First-principles data

Task: estimate the PBE+D3(BJ) result for BiSbI6 in P312, #149.
Answer: CBM effective mass 0.34 mₑ

Q: What does PBE give for Li2TaNbO6 in R-3?
A: The orientationally averaged effective hole mass (harmonic average) is 1.822 mₑ.

Q: What does revPBE+D3(BJ) give for D019 Mg3Sn?
A: The cell volume per atom is 21.1 Å^3/atom.

Task: estimate the rev-vdW-DF2 result for a 2D form of CrPSe4 in C2/m, #12 (layer number N = 1).
Answer: total magnetic moment per atom 0.50 Bohr magnetons per atom

Q: What does revPBE give for the point defect Re(i)^0 in ReSTe in I-4m2, #119 (calculated in a cell of 24 atoms)?
A: The theoretical energy separation between the highest filled and lowest empty states is 0.000 eV.

Task: estimate the PBE result for cubic perovskite SrSnO3.
Answer: cell volume per atom 13.8 Å^3/atom
Experimentally, SrSnO3 (Pnma) has a volume of 13.07 Å³/atom (diffraction).

Task: estimate the PBE0@PBE result for the (11-20) facet of LiGaS2 in P3m1, #156 (t_film = 15.2 Å).
Answer: CBM depth below vacuum 3.68 eV

Task: estimate the PBEsol result for the (100) facet of AuCuAl2 in P21/m, #11 (t_film = 6.2 Å).
Answer: average nearest-neighbor distance ⟨dNN⟩ 2.497 Å, separation of the film's two opposite outermost atomic planes 4.479 Å and smallest interatomic separation 2.476 Å

Q: What does GFN1-xTB (tight binding) give for Si4Ge2CSn in P3m1, #156?
A: The cell volume per atom is 20.2 Å^3/atom.

Q: What does optB88-vdW give for a (110) film of Hf2Au (about 9 Å thick, with Cu for the outermost Au)?
A: The density of states N(E) averaged over approximately EF ± 0.2 eV is 1.249 states/eV per atom.

Q: What does PBEsol give for Zr2Ir in I4/mcm, #140?
A: The cell volume per atom is 19.6 Å^3/atom.

Task: estimate the PBEsol result for the point defect V(Al)^0 (site 1 of 2) in ScGaAl2O6 in R3, #146 (calculated in a cell of 40 atoms).
Answer: total spin moment per cell 3 μB and maximum spin magnetic moment on a single atom 0.462 μB

Task: estimate the LDA result for the point defect Ti(Ir)^0 (site 2 of 2) in Ti6Ir7Al16 in Fm-3m, #225 (29-atom supercell, elemental reference states) (remark: doubtful: it includes the strain energy of another functional's geometry).
Answer: energy of formation 3.44 eV

Task: estimate the PBEsol result for the point defect Co(Si)^0 in fluorite-type CoSi2 in Fm-3m, #225 (calculated in a cell of 24 atoms).
Answer: mean radial shift ⟨Δr⟩ of the defect's first neighbours (negative if inward) -0.015 Å and displacement d_max of the most displaced host atom 0.015 Å

Task: estimate the PBEsol result for the point defect As(P)^0 in ordered InP0.5As0.5 in P-4m2, #115 (32-atom supercell, elemental reference states) (remark: doubtful).
Answer: energy of formation 0.01 eV

Task: estimate the PET-OMat-S (machine-learned potential) result for the point defect V(Mg)^0 (site 1 of 2) in ordered Mg0.8Zn0.2S in C2/m, #12 (30-atom supercell, elemental reference states).
Answer: energy of formation 4.98 eV

Task: estimate the PBE result for a 2D form of TiSSe in P63mc, #186 (3 monolayers) (remark: doubtful).
Answer: CBM depth below vacuum 5.97 eV

Task: estimate the HSE06@PBE result for the (11-20) facet of ordered Ga0.5Al0.5N in P3m1, #156 (t_film = 9.5 Å).
Answer: E_vac − E_VBM 6.69 eV

Q: What does LDA give for the (11-20) surface of CdHgAsI in R3m (6.7 Å film)?
A: The E_vac − E_VBM is 5.47 eV.

Task: estimate the r2SCAN result for the point defect Cl(S) in ordered Hg0.5Cd0.5S0.5Te0.5 in P-4m2, #115 (1/8 substitution).
Answer: energy of substitution -0.27 eV

Q: What does PBE give for the (10-10) surface of Pb4S3Se in R-3m (3.7 Å film)?
A: The average nearest-neighbor distance ⟨dNN⟩ is 2.685 Å, the separation of the film's two opposite outermost atomic planes is 3.268 Å and the smallest interatomic separation is 2.541 Å.

Task: estimate the MACE-MPA-0+D3(BJ) (machine-learned potential) result for ordered NaTa0.5Nb0.5O3 in P4/m, #83.
Answer: bulk modulus 141 GPa

Q: What does PBEsol give for the (010) facet of SrSnS2 in P21/c, #14 (t_film = 17.5 Å)?
A: The CBM depth below vacuum is 2.51 eV.

Q: What does PBE give for RhCoAl2 in P4/mmm, #123?
A: The minimum optical phonon frequency ω_min at the Γ point (imaginary modes negative) is 164.7 cm⁻¹.

Task: estimate the rev-vdW-DF2 result for ordered Sn0.125Ge0.875S0.125Se0.625Te0.25 in Pm, #6.
Answer: cell volume per atom 24.8 Å^3/atom

Q: What does RPBE give for zinc-blende CdTe in F-43m?
A: The cell volume per atom is 37.9 Å^3/atom.
Measurements on it find a volume of 34.01 Å³/atom (diffraction).

Q: What does PET-OMAD-S (machine-learned potential) give for the (11-20) facet of LaAl2Ge2 in P-3m1, #164 (t_film = 6.5 Å)?
A: The surface energy σ is 0.85 J/m2.

Task: estimate the PBEsol result for the (010) surface of Ta2WMo2 in Fmmm (9.1 Å film).
Answer: density of states N(E) averaged over approximately EF ± 0.2 eV 0.785 states/eV per atom

Q: What does PBE give for Sn substituting for Al (next to 8 Rh) in IrRh4Al5 in P4/m (1 in 15) (remark: doubtful: it includes the strain energy of another functional's geometry)?
A: The energy of substitution is 2.42 eV.

Q: What does LDA give for a 2D form of beta-GaSe (3 monolayers)?
A: The CBM depth below vacuum is 4.16 eV.
In experiments on GaSe (phase not stated), the electron affinity is 3.35 eV.

Q: What does PBE give for the (11-20) facet of TaSiC2 in R3m, #160 (t_film = 8.0 Å)?
A: The density of states N(E) averaged over approximately EF ± 0.2 eV is 0.230 states/eV per atom.

Task: estimate the HSEsol result for rock-salt SnSe in Fm-3m.
Answer: theoretical min. direct gap 0.183 eV
When SnSe (orthorhombic layered Pmcn, Pnma) is measured, the smallest direct gap is 1.05 eV (300 K, polarised white-light reflection/transmission).